First-principles data

## Al1 As3 B1 Ga1 [P3m1, trigonal], silicon-on-gallium substitution, 1 in every 9 substituted
r²SCAN results
a: 3.808 Å
length of lattice vector c: 9.441 Å
average distance from the impurity site to the 4 nearest atoms: 2.354 Å
per-atom volume change ΔV/V_0: -0.216 %

## Al3 As1 N1 P1 [P3m1, trigonal], (112̄0)-oriented surface, 3.7 Å thin film
r²SCAN results
E_vac − E_VBM: 5.75 eV

## Ga3 Pt2, (0001)-oriented film, ≈10-Å-thick layer
PBE results
workfunction: 4.15 eV

## AuSb2 [Pa-3], (001) surface, 13.6 Å film
MACE-MPA-0 (machine-learned potential) results
surface energy γ: 0.34 J m-2

## La1 Ni1 Zn1 [P6̄2m, hexagonal]
PW91 results
electronic density of states near the Fermi level (within about 0.2 eV): 0.721 states/eV per atom

## HfO2 [P42/nmc], (100) surface, 8.9 Å film
PBE results
CBM depth below vacuum: 1.79 eV
experiment: HfO2 (phase not stated): electron affinity 2.7 eV

## As2 Cu1 Ni1 Sr1 [I4̄m2, tetragonal], bismuth-on-arsenic substitution, 1 in every 10 substituted
PBEsol results
substitutional energy: 0.96 eV

## Au1 Cu2 Sn1 [Amm2, orthorhombic], neutral tin monovacancy (site 2 of 2), 32-atom supercell
BLYP results
electronic density of states near the Fermi level (within about 0.4 eV): 0.331 states/eV per atom

## rutile TiO2 [P42/mnm], (110) surface, 13.1 Å film
PBEsol results
E_vac − E_VBM: 7.41 eV
experiment: ionisation energy 8 eV ((110) face)

## Si2GeSn [P3m1]
PET-MAD-S 1.6 (machine-learned potential) results
V/N: 24.4 A^3/atom

## ordered NiP₀.₅As₀.₅ [P6̄m2, hexagonal], (112̄0)-oriented surface, 3.5 Å thin film
r²SCAN results
calculated VBM–CBM gap: 0.00 eV

## Ni1 O1 [P4₂/mmc, tetragonal], (101)-oriented surface, 7.3 Å thin film
PET-OMAD-S (machine-learned potential) results
surface energy γ: 1.18 J m-2

## Sb2 Te3 [R3̄m, rhombohedral], two-dimensional crystal, number of layers: 2
LDA results
E_vac − E_VBM: 4.90 eV

## ZrGeO4 [Cmmm]
rigid-ion Morse (force field) results
V/N: 11.1 A^3/atom
experiment: ZrGeO4 (I41/a): volume 10.41 Å³/atom (diffraction)

## Li2AlGaO4 [Pc]
r²SCAN results
ρ_calc: 3.487 g/cm3
avg. NN distance r_NN: 1.826 Å
a: 4.951 Å
lattice constant b: 5.330 Å
length of lattice vector c: 8.006 Å
β (conventional cell): 128.1 deg

## 4H-SnS₂ [P6₃mc, hexagonal], two-dimensional crystal, number of layers: 5
revPBE+D3(BJ) results
remark: doubtful
CBM depth below vacuum: 5.59 eV
experiment: SnS2 (P-3m1): electron affinity 4.24 eV

## Pt2GeSi [Pmn21], (100) surface, 3.7 Å film
MACE-MPA-0 (machine-learned potential) results
surface energy γ: 0.86 J m-2

## ordered WSe₁.₅S₀.₅ [Cm, monoclinic], two-dimensional crystal, 1L
PBE+D3(BJ) results
remark: doubtful
CBM depth below vacuum: 3.69 eV

## N1 Nb1 Ta1 [P4/nmm, tetragonal], (100)-oriented surface, 6.3 Å thin film
PBE results
avg. NN distance r_NN: 2.116 Å
geometric slab thickness excluding atomic radii: 4.886 Å
shortest interatomic distance: 2.033 Å

## CuAu-ordered CuInSe₂, neutral copper interstitial, 32-atom cell, μ_i = μ_i(pure element)
r²SCAN results
ΔE_f: 1.94 eV

## ordered BiBr₁.₅I₁.₅ [Cm, monoclinic], two-dimensional crystal, number of layers: 2
PBE+D3(BJ) results
calculated minimum direct band gap: 2.523 eV

## Cu2 In1 O4 Sc1 [P3̄m1, trigonal], (112̄0)-oriented surface, 8.1 Å thin film
LDA results
CBM depth below vacuum: 4.14 eV

## C54 TiSi₂ [Fddd, orthorhombic], (001)-oriented surface, 6.4 Å thin film
PBE+rVV10L results
workfunction: 3.87 eV
experiment: TiSi2 (Fddd): work function 3.95 eV

## WC-type TaC [P6̄m2, hexagonal]
PBEsol results
electronic density of states near the Fermi level (within about 0.2 eV): 0.805 states/eV per atom
average v_F: 3.762 10⁵ m/s